hexagonal La$_{2}$O$_{2}$S (P$\bar{3}$m1) (at 16 GPa) was studied in rSCAN, where its calculated min. direct gap equals 3.916 eV. α-GeTe (R3m) (-1.6% biaxial strain in the (0001) plane) was studied in SCAN, where its energy relative to the unstrained structure equals 4.542 meV/atom and its half-trace of the in-plane stress tensor (compression negative) equals -1.753 GPa. ZrVWC$_{2}$ (R3m) was studied in DFT-PBEsol (remark: without LO-TO splitting), where its highest optical phonon frequency at Γ equals 671 cm-1. MoPd$_{3}$ (I4/mmm) (on the lattice of NbPd3) was studied in DFT-PBE, where its near-Fermi-level density of states (DOS, window half-width ≈ 0.2 eV) equals 0.859 states/eV per atom and its mean carrier speed at the Fermi energy equals 3.416 10⁵ m/s. AlB2-type TiB2 (P6/mmm) (+2% biaxial strain in the (0001) plane) was studied in PET-OMat-S (machine-learned potential), where its lowest Γ-point phonon frequency excluding acoustic modes (imaginary reported as negative) equals 485.4 cm-1. Within HSE06@PBE, ordered In$_{0.5}$Al$_{0.5}$N (R3m) (+1.6% biaxial strain in the (0001) plane) is found to have a calculated min. direct gap of 1.904 eV. As measured, In0.5Al0.5N (alloy, wurtzite, P63mc) has an optical gap of 2.56 eV (film, sputtered on sapphire, degenerate n-type 10^20-10^21 cm-3, Burstein-Moss shifted). hcp Zn (P6$_{3}$/mmc) (+2.4% biaxial strain in the (0001) plane) was studied in DFT-PBEsol, where its cell volume per atom equals 14 Å³/atom. Experiment gives unstrained Zn (P63/mmc) a volume of 15.21 Å³/atom (diffraction). KZnSb (P$\bar{6}$m2) (+4.5% biaxial strain in the (0001) plane, other dimensions held) was studied in DFT-PBEsol, where its mean nearest-neighbor separation equals 3.069 angstrom, its shortest Sb nearest-neighbour distance equals 2.708 angstrom and its longest Sb bond length in the first coordination shell equals 2.708 angstrom. Nb2AlC MAX phase (P63/mmc) (at 6 GPa) was studied in DFT-PBEsol, where its relative volume change equals -2.989 %. Within DFT-PBEsol, InGaO$_{3}$ II (at 3 GPa) is found to have a calculated band gap E$_{g}$ of 1.6 eV. When InGaO3 (β-Ga2O3 type, C2/m) at ambient pressure is measured, the band gap is 3.3 eV (approximate). ZnO (at 2.5 GPa) was studied in DFT-PBEsol, where its a equals 3.220 angstrom, its c lattice constant equals 5.196 angstrom, its theoretical density equals 5.792 g/cm³, its mean nearest-neighbor separation equals 1.963 angstrom, its shortest O nearest-neighbour distance equals 1.963 angstrom and its longest O bond length in the first coordination shell equals 1.969 angstrom. In experiments on ZnO (P63mc) at ambient pressure, a = 3.25, c = 5.206 Å and the density is 5.606 g/cm³ (bulk). Within DFT-PBEsol, 3C-SiC (F$\bar{4}$3m) is found to have an a of 4.359 angstrom, a theoretical density of 3.215 g/cm³, a mean nearest-neighbor separation of 1.888 angstrom and an average distance from C to its 4 nearest neighbors of 1.888 angstrom. Experiment gives it a = 4.36 Å (3C, 300 K) and a density of 3.18 g/cm³ (β, whiskers). TiNbWAl$_{5}$ (P4/mmm) was studied in DFT-PBEsol, where its near-Fermi-level density of states (DOS, window half-width ≈ 0.2 eV) equals 0.526 states/eV per atom, its arithmetic mean of the Voigt and Reuss shear moduli equals 62.62 GPa, its E$_{VRH}$ equals 163.3 GPa, its C11 equals 187.8 GPa, its C12 equals 159.2 GPa and its C13 equals 88.11 GPa. AuCu3-type ScIn$_{3}$ (Pm$\bar{3}$m) was studied in DFT-PBE, where its near-Fermi-level density of states (DOS, window half-width ≈ 0.2 eV) equals 0.498 states/eV per atom. ZrPtGe (F-43m) (-3% uniaxial strain along [110]) was studied in GW (G0W0 from PBE), where its calculated band gap E$_{g}$ equals 1.3 eV. CuAu-type In$_{0.5}$Ga$_{0.5}$P (+1% biaxial strain in the (001) plane) was studied in AM05, where its orientationally averaged effective hole mass (harmonic average) equals 0.164 m₀, its energy relative to the unstrained structure equals 1.472 meV/atom and its half-trace of the in-plane stress tensor (compression negative) equals 1.068 GPa. ordered Ta$_{0.5}$Nb$_{0.5}$C (P$\bar{6}$m2) was studied in PET-OMAD-S (machine-learned potential), where its ΔH$_{f}$ equals -0.3 eV per atom. Within DFT-PBEsol, CsI (Fm$\bar{3}$m) is found to have a theoretical density of 3.861 g/cm³, a mean nearest-neighbor separation of 3.823 angstrom, an a of 7.646 angstrom and an average distance from the Cs site to its 6 nearest neighbors of 3.823 angstrom. In experiments on it, a = 7.66 Å (β, rock-salt). In experiments on CsI (Pm-3m), the density is 4.51 g/cm³ (298 K, unactivated). Within DFT-PBE, LaRu2Si2 (I4/mmm) is found to have a ΔH$_{f}$ of -0.8 eV per atom. Within DFT-PBEsol, ordered Hf$_{0.5}$Zr$_{0.5}$MoN$_{2}$ (P4/mmm) is found to have a cell volume per atom of 11 Å³/atom. hexagonal ZnTe (P6$_{3}$mc) (+2.4% uniaxial strain along [0001]) was studied in DFT-HSE06, where its calculated band gap E$_{g}$ equals 2.1 eV. In experiments on ZnTe (P63mc), the band gap is 2.3 eV (nanostructure, micro-photoluminescence of single nanowires at room temperature). Within DFT-PBEsol, GaAl$_{2}$P$_{2}$Sb (I$\bar{4}$m2) (on the lattice of GaAl2P2As) is found to have a mean nearest-neighbor separation of 2.364 angstrom and an average distance from the Sb site to its 4 nearest neighbors of 2.535 angstrom. Lu (P63/mmc) (at 0.5 GPa) was studied in DFT-PBEsol, where its Debye characteristic temperature from elastic data equals 202.1 K. When Lu (P63/mmc) at ambient pressure is measured, the Debye temperature is 185 K (from elastic constants, at 0 K). Within PET-OMAD-S (machine-learned potential), MgSc$_{3}$B$_{8}$ (P6/mmm) is found to have a C44 of 142.6 GPa, a maximum zone-centre phonon frequency ω$_{max}$ of the modelled cell of 764.8 cm-1, a MgB$_{2}$–ScB$_{2}$ mixing energy (P6/mmm endmembers as reference) of 9.478 meV/atom, a Poisson's ratio (Hill) of 0.124, a polycrystalline longitudinal sound velocity of 10.61 km s⁻¹ and a transverse wave speed c$_{T}$ in a polycrystalline solid of 6.947 km s⁻¹.